DFT results

CdCl2-type nickel chloride was studied in r2SCAN+rVV10, where its volume equals 20 Å³/atom. Experimentally, NiCl2 (R-3m) has a volume of 20.31 Å³/atom (diffraction).

CoFe9PdPt (Pm) (uniaxial [001] strain of +0.8%) was studied in EAM (force field), where its volume equals 12 Å³/atom.

AuLaNi4 (P-6m2) was studied in GGA-PBEsol, where its volume equals 15 Å³/atom.

Within EAM (force field), TaW (P2/m) is found to have a volume of 17 Å³/atom.

CSiTaW (C2/m) was studied in MACE-MPA-0 (machine-learned potential), where its volume equals 13 Å³/atom.

B3InP4 (P-43m) was studied in GGA-PBEsol, where its volume equals 15 Å³/atom.

Within PET-MAD-S 1.6+D3(BJ) (machine-learned potential), ordered K0.5Cs0.5Cl0.5I0.5 (P4/mmm) is found to have a volume of 45 Å³/atom.

ordered K0.5Li0.5Te (P63/mmc) (under 1.5 GPa pressure) was studied in PBE+D3(BJ), where its volume equals 31 Å³/atom.

NaCl-type barium sulfide (under 2 GPa pressure) was studied in GGA-PBE, where its volume equals 33 Å³/atom. Experimentally, BaS (Fm-3m) at ambient pressure has a volume of 32.58 Å³/atom (diffraction).

Within LAK, Bi4CZr4 (I4/mmm) is found to have a volume of 35 Å³/atom.

Within GGA-PBEsol, Al3C4HfNb (P-6m2) is found to have a volume of 11 Å³/atom.

CoFeNiPt (Pmmm) (biaxial ε∥ = +1.6%, (001) plane) was studied in GGA-PBE, where its volume equals 13 Å³/atom.

Ag5InBiO6 (P312) was studied in LDA, where its volume equals 14 Å³/atom.

Within EAM (force field), AgCu3Ni2 (Pm) (biaxial ε∥ = +2.4%, (001) plane) is found to have a volume of 13 Å³/atom.

CaH4Pb (Pmn21) was studied in GGA-PBE, where its volume equals 13 Å³/atom.

Within SevenNet-l3i5 (machine-learned potential), Al6N8SnZn (Pm) (uniaxial [010] strain of -4.5%) is found to have a volume of 11 Å³/atom.

Within PET-OMat-S (machine-learned potential), ordered In0.25Ga0.25Al0.5N (P-4m2) is found to have a volume of 12 Å³/atom.

Within GGA-PBE, CrN2Ti (P4/mmm) is found to have a volume of 9 Å³/atom.

ordered AlAs0.125P0.125Sb0.75 (Amm2) was studied in PET-OMat-S (machine-learned potential), where its volume equals 28 Å³/atom.

MnCoAgSn (F-43m) (-0.8% uniaxial strain along [111]) was studied in SevenNet-l3i5 (machine-learned potential), where its volume equals 16 Å³/atom.

Fe3CoPd4Ni4 (Pmm2) (+0.8% biaxial strain in the (001) plane) was studied in GGA-PBEsol, where its volume equals 12 Å³/atom.

Within PET-OMAD-S (machine-learned potential), M'-yttrium tantalate (P2/c) (uniaxial [010] strain of -0.5%) is found to have a volume of 12 Å³/atom. In experiments on unstrained YTaO4 (P2/c), the volume is 12.25 Å³/atom (diffraction).

Within SevenNet-0 (machine-learned potential), MoN4W2Zr (P2/m) (uniaxial [100] strain of +1.6%) is found to have a volume of 11 Å³/atom.

Within LDA, O5PdSe2 (C2/c) is found to have a volume of 13 Å³/atom. Measurements on it find a volume of 14.49 Å³/atom (193 K, diffraction).